Q: What does r2SCAN meta-GGA give for Ga5Zn3 (#166)?
A: The unit-cell edge length a is 6.242 Å, the c-axis lattice parameter is 11.89 Å, the D_calc is 6.762 g cm⁻³ and the mean nearest-neighbour distance is 2.679 Å.

Task: estimate the SevenNet-l3i5 (machine-learned potential) result for HfLiNO (#59) (remark: without LO-TO splitting).
Answer: ω_max(Γ) 564 cm^-1

Q: What does r2SCAN meta-GGA give for delafossite CoPdO2 (+1.6% biaxial strain in the (10-10) plane)?
A: The frequency of the lowest Γ-point optical mode (negative values denote imaginary frequencies) is 158.2 cm^-1.

Task: estimate the r2SCAN meta-GGA result for IrPTe (#198).
Answer: electron band mass 0.67 m_e

Task: estimate the r2SCAN meta-GGA result for weberite-type TaLa3O7 (-1% uniaxial strain along [010]).
Answer: maximum distance from Ta to its first-shell neighbors 2.003 Å and mean ε_trans 0.192 %

Task: estimate the mBJ result for PbAgCl3 (#6) (remark: doubtful).
Answer: hole conductivity effective mass (directional harmonic mean) 1.957 m_e

Q: What does HSE12 give for ZrIn2MgN4 (#121)?
A: The calculated direct band gap is 3.392 eV, the hole conductivity effective mass (directional harmonic mean) is 1.491 m_e, the G_H is 55.27 GPa, the VRH-averaged elastic modulus E is 146.9 GPa, the elastic stiffness constant C11 is 183.4 GPa and the elastic stiffness constant C12 is 124.3 GPa.

Task: estimate the DFT-LDA result for MgPb4S5 (#166) (remark: doubtful: it includes the strain energy of another functional's geometry).
Answer: enthalpy of formation -0.78 eV/atom

Task: estimate the DFT (PBEsol) result for Pd5MgSe (#123).
Answer: frequency of the lowest Γ-point optical mode (negative values denote imaginary frequencies) 90.36 cm^-1, phonon-limited basal-plane resistivity at room temperature 29.53 μΩ·cm, phonon-limited electrical resistivity ρ_c at room temperature 17.32 μΩ·cm, λ_ep 0.241 and average distance an electron travels between collisions at room temperature 13.37 nm

Q: What does SevenNet-0 (machine-learned potential) give for Al2B2AsBi3 (#5)?
A: The average volume per atom is 24.0 A^3/atom.

As measured, CO2 (Pa-3) at ambient pressure has a volume of 14.82 Å³/atom (150 K, diffraction).
Q: What does r2SCAN+D3(BJ) give for CO2 (R-3m) (at 6 GPa)?
A: The average volume per atom is 10.8 A^3/atom.

Q: What does CAM-B3LYP give for chalcopyrite TlAgSe2 (#122) (-2.25% biaxial strain in the (100) plane, other dimensions held)?
A: The strain-induced change in total energy is 9.737 meV atom⁻¹ and the direction-averaged in-plane stress σ_ip (positive for tension) is -2.466 GPa.

Q: What does r2SCAN+rVV10 give for Pd2Ra3BaO6 (#5) (remark: doubtful: the cell and its end members may not have kept one structure)?
A: The formation energy referenced to the Immm phases of Ra2PdO3 and Ba2PdO3 is 2.564 meV atom⁻¹.

Q: What does r2SCAN meta-GGA give for SnTaSe2 (#187) (-1.5% uniaxial strain along [1-100])?
A: The unit-cell edge length a is 3.403 Å, the c-axis lattice parameter is 9.254 Å, the D_calc is 8.108 g cm⁻³, the mean nearest-neighbour distance is 2.671 Å, the minimum first-shell coordination distance d_min of Ta is 2.575 Å and the maximum distance from Ta to its first-shell neighbors is 2.588 Å.

Task: estimate the PET-OMAD-S (machine-learned potential) result for In2LaBa (#123) (remark: without LO-TO splitting).
Answer: ω_max(Γ) 98 cm^-1

Task: estimate the DFT (PBEsol) result for scheelite-type scandium orthovanadate (+1% biaxial strain in the (110) plane).
Answer: ε(0) 23.5

Task: estimate the HSEsol result for BiSbAs2 (#160) (+0.5% uniaxial strain along [1-100]).
Answer: calculated band gap E_g 0.00 eV

Q: What does r2SCAN meta-GGA give for Mo3Ta (#10)?
A: The average volume per atom is 16.2 A^3/atom.

Q: What does SOGGA give for AgNaPo (#129)?
A: The enthalpy of formation is -0.35 eV/atom.

Q: What does r2SCAN+SOC give for CuRh5 (#123)?
A: The average volume per atom is 13.4 A^3/atom.

Task: estimate the HSE06 hybrid DFT result for Pt8B3C (#123).
Answer: mean density of states in a window of roughly ±0.4 eV centred on E_F 0.249 states/eV per atom

Task: estimate the MACE-MPA-0 (machine-learned potential) result for Ta4V4Al3Sn (P2/m).
Answer: G_H 77.28 GPa, VRH-averaged elastic modulus E 189.3 GPa, highest Gamma-point phonon wavenumber of the calculated cell 440.2 cm^-1, formation energy referenced to the Imma phases of TaVSn and TaVAl -12.98 meV atom⁻¹, Poisson's ratio (Hill) 0.225 and longitudinal wave velocity of the polycrystalline aggregate 4.783 km s⁻¹

Task: estimate the r2SCAN meta-GGA result for Ag4ZrSc (#123).
Answer: average volume per atom 18.7 A^3/atom

Task: estimate the WC result for Au2Rb2SeS3 (#38).
Answer: average volume per atom 26.1 A^3/atom